Task: estimate the revPBE result for Ge3C in P-4m2.
Answer: formation energy 0.58 eV/atom

Q: What does PET-MAD-S 1.6 (machine-learned potential) give for 39R-silicon carbide?
A: The volume is 10.4 Å³/atom.
Experimentally, SiC (P3m1) has a volume of 10.34 Å³/atom (diffraction).

Task: estimate the PET-OMat-S (machine-learned potential) result for a sheet of Mg2IBr3.
Answer: mean in-plane Young's modulus of the sheet 14.56 N/m

Task: estimate the r2SCAN result for ordered Al₀.₂₅In₀.₅Ga₀.₂₅N in Cm, no. 8.
Answer: calculated band gap 1.10 eV

Task: estimate the PET-OMat-S (machine-learned potential) result for Hf3Zr2C5 in C2/m.
Answer: lowest optical phonon at the zone centre (negative if imaginary) 125.5 cm⁻¹

Task: estimate the PBE result for Eu₃STe₂ in P3̄m1, no. 164.
Answer: density 6.566 g/cm³, mean distance to the nearest neighbour 3.116 Å, lattice constant a 4.441 Å, lattice constant c 11.00 Å and mean distance from the Eu site to its 6 nearest neighbours 3.156 Å

Task: estimate the PBEsol result for PbLa2SnO6 in R3.
Answer: hole mass (harmonic mean over directions) 1.990 m_e

Task: estimate the PBEsol result for HfMoN₂ (hafnium molybdenum nitride) in P6̄m2, no. 187.
Answer: lattice constant a 3.605 Å, lattice constant c 4.385 Å, density 10.18 g/cm³, mean distance to the nearest neighbour 2.081 Å, shortest distance from Hf to its first shell of neighbours 2.081 Å and longest distance from Hf to its first shell of neighbours 2.192 Å

Task: estimate the SevenNet-l3i5 (machine-learned potential) result for β1-trinickel silicide.
Answer: bulk modulus 209 GPa

Task: estimate the HSE06@PBE result for ordered Sn₀.₅Si₀.₅O₂ in C222₁, no. 20 (+1.6% uniaxial deformation along [100]).
Answer: calculated band gap 4.72 eV

Q: What does PBEsol give for L10 PdZn in P4/mmm, no. 123 (uniaxial [100] strain of +2%, laterally clamped)?
A: The density of states within about 0.2 eV of the Fermi level is 0.228 states/eV per atom, the mean Fermi velocity is 10.28 10⁵ m/s, the energy relative to the unstrained cell is 4.055 meV/atom and the uniaxial stress, positive in tension is 4.805 GPa.

Task: estimate the RPBE result for Fe (iron) in Fm3̄m, no. 225.
Answer: volume 10.5 Å³/atom
When Fe (Im-3m) is measured, the volume is 11.73 Å³/atom (diffraction).

Task: estimate the optB88-vdW result for PtPd2Ni3Si3 in Pm.
Answer: volume 13.4 Å³/atom

Task: estimate the PBEsol result for La₂ReO₅ (lanthanum rhenium oxide) in I4/m, no. 87 (-1% uniaxial deformation along [110]).
Answer: energy relative to the unstrained cell 0.758 meV/atom and uniaxial stress, positive in tension -1.474 GPa

Task: estimate the PBEsol result for ordered In₀.₅Al₀.₅P in P3m1, no. 156 (same cell size and shape as GaAlP₂).
Answer: calculated smallest direct gap 1.921 eV
In the lab, In0.5Al0.5P (alloy, F-43m) shows a smallest direct gap of 2.61 eV (film, 6e+17 carriers per cm³, p-type cladding layer in laser structure, photoreflectance).

Task: estimate the SevenNet-l3i5 (machine-learned potential) result for Co₂Ag₂AlP (cobalt silver aluminum phosphide) in P3m1, no. 156.
Answer: shear modulus (Hill average) 26.86 GPa, Young's modulus (Hill average) 73.14 GPa, elastic constant C11 170.7 GPa, elastic constant C12 90.21 GPa, elastic constant C13 73.00 GPa and elastic constant C33 77.36 GPa

Task: estimate the r2SCAN result for ordered MgGe₀.₅Si₀.₅O₃ in Cc, no. 9 (+2.4% uniaxial deformation along [010]).
Answer: volume 11.4 Å³/atom

Task: estimate the PBEsol result for CdAc4HgGe2 in R-3m.
Answer: density of states within about 0.2 eV of the Fermi level 0.966 states/eV per atom

Task: estimate the PBE result for ordered CdSe₀.₈Te₀.₂ in I4̄m2, no. 119.
Answer: hole mass (harmonic mean over directions) 0.131 m_e

Q: What does PBE give for Cs₂PdI₂F₄ in C2/m, no. 12 (+0.5% uniaxial deformation along [010])?
A: The energy relative to the unstrained cell is 0.030 meV/atom and the uniaxial stress, positive in tension is 0.104 GPa.

Task: estimate the PBEsol result for chalcopyrite ZnSiAs2 in I-42d (-2% biaxial strain in the (100) plane).
Answer: electron effective mass 0.34 m_e

Q: What does r2SCAN give for ScZn₂Te₃Cl in P6̄m2, no. 187?
A: The volume is 24.2 Å³/atom.

Q: What does PW91 give for Sn2InAl3O8 in Cm?
A: The hole mass (harmonic mean over directions) is 1.044 m_e.

Q: What does PBEsol give for Y₃LuO₆ (yttrium lutetium oxide) in R3, no. 146 (remark: doubtful)?
A: The hole mass (harmonic mean over directions) is 2.005 m_e.